Simulation summary

## tetragonal TiVO₄ in P4̄2₁m
PBE results
lowest zone-centre optic mode frequency (negative when imaginary): -62.65 1/cm

## In3AlN4 in Pm, Ga substituting for Al, 1 in 4
HSE06@PBE results
calculated largest energy gap near the Fermi level: 1.248 eV
calculated HOMO-LUMO energy gap ΔE_HL: 1.248 eV

## tetragonal ZrWTe₈ in P422, (100) slab, film 19.8 angstroms in thickness
PET-OMat-S (machine-learned potential) results
surface formation energy: 0.1 J/m^2

## cubic potassium hexachlorotungstate(IV) (K₂WCl₆) in Fm3̄m
PBE results
volume: 27 Å³ per atom

## InAlPSb in Pm
B3LYP results
remark: doubtful: the step to a band edge, which was taken from another method's bands, may not hold here
calculated energy band gap: 0.0 eV

## triclinic MgMn₄O₆ in P1̄, Fe incorporated on the Mn sublattice (FeMn) (site 1 of 2), substitution level 1/12
PBEsol results
net spin magnetic moment per cell: 5 μB
maximum local spin moment: 3.608 μB

## Cs2TiBrICl4 in I4mm, (100) surface, 11.1 Å film
PBE results
CBM depth below vacuum: 4.7 eV

## trigonal GeSi₂ in P3m1, Al incorporated on the Si sublattice (AlSi) (next to 4 Si), substitution level 1/16
PBEsol results
remark: doubtful
net spin magnetic moment per cell: 0.145 μB
maximum local spin moment: 0.008 μB

## Mo in Im-3m, (001) surface, 6.3 Å film
WC results
remark: doubtful: it includes the strain energy of another functional's geometry
surface formation energy: 3.5 J/m^2
observed: Mo (bcc, Im-3m): mean surface energy 2.2 J/m²

## monoclinic Fe₂TeSO₈F₂ in C2, Ni incorporated on the Fe sublattice (NiFe), substitution level 1/4
PBEsol results
energy of substitution: 1.9 eV

## GeSi2N4 in P21/m
PBE0@PBE results
calculated direct gap E_g,dir: 6.111 eV

## monoclinic ordered Hf₀.₅Ti₀.₅O₂ in C2/m, (100) slab, film 10.0 angstroms in thickness
MACE-MPA-0 (machine-learned potential) results
surface formation energy: 1.1 J/m^2

## L10 CoPt in P4/mmm, (110) surface, 9.4 Å film
EAM (force field) results
surface formation energy: 2.6 J/m^2

## LiBi8InTe14 in P2/m
PBE+D3(BJ) results
cell parameter a: 7.532 Å
b-axis lattice constant: 4.375 Å
c lattice constant: 23.47 Å
theoretical density: 7.684 g/cc
mean nearest-neighbour distance: 3.040 Å
β (conventional cell): 90.02 deg

## tetragonal LaSbTe in P4/nmm, (100) slab, film 8.8 angstroms in thickness
PET-OMAD-S (machine-learned potential) results
surface formation energy: 0.6 J/m^2

## orthorhombic germanium selenide, two-dimensional (2D) nanosheet, number of layers: 2
HSE06@PBE results
CBM depth below vacuum: 3.3 eV
observed: GeSe (Pnma): electron affinity 4.27 eV (ionisation energy less the band gap)